First-principles data

PET-OMat-S (machine-learned potential) predicts that CaScGa in P63/mmc has a volume of 24.1 Å³/atom. r²SCAN predicts that Al3NAs2 in I-4m2 has a lattice constant a of 3.726 Å, a lattice constant c of 15.31 Å, a density of 3.825 g/cm³, a mean distance to the nearest neighbour of 2.213 Å, a shortest distance from As to its first shell of neighbours of 2.388 Å and a longest distance from As to its first shell of neighbours of 2.395 Å. r²SCAN gives Cd3STe2 in P-3m1 (on the lattice of Ca3STe2) a mean distance to the nearest neighbour of 3.047 Å and a mean distance from the Cd site to its 6 nearest neighbours of 3.079 Å. PBEsol gives FrCu3S2 in P-3m1 a calculated band gap of 1.54 eV. PBEsol gives CoAu$_{2}$AgIn in P3m1, #156 a transverse speed of sound in a polycrystal of 1.392 km/s and an elastic Debye temperature of 179.4 K. mBEEF gives Ta$_{2}$InC in R3m, #160 a volume of 15.2 Å³/atom. HSE06 gives TaPt in Cmcm, #63 ((010) in-plane biaxial strain of +1.5%) (remark: without LO-TO splitting) a highest zone-center phonon of 179 cm-1. LDA predicts that CdB$_{2}$GeO$_{6}$ in R$\bar{3}$, #148 (remark: doubtful: it includes the strain energy of another functional's geometry) has a formation energy of -2.25 eV/atom. PET-OMAD-S (machine-learned potential) gives SiO$_{2}$ in P6$_{3}$22, #182 (under uniaxial strain of +2.4% in the [0001] direction) a volume of 16.1 Å³/atom. In experiments on unstrained SiO2 (P3221), the volume is 12.54 Å³/atom (diffraction). PBEsol gives Ga3Al2BAs6 in P3m1 (-0.8% biaxial strain in the (0001) plane) a volume of 21.0 Å³/atom. LDA predicts that NiAs-type ScTe ((11$\bar{2}$0) in-plane biaxial strain of +2%) has a lowest optical phonon at the zone centre (negative if imaginary) of 118.6 cm⁻¹. LDA gives Au$_{2}$CdSiSe$_{3}$Te in Cm, #8 a volume of 24.3 Å³/atom.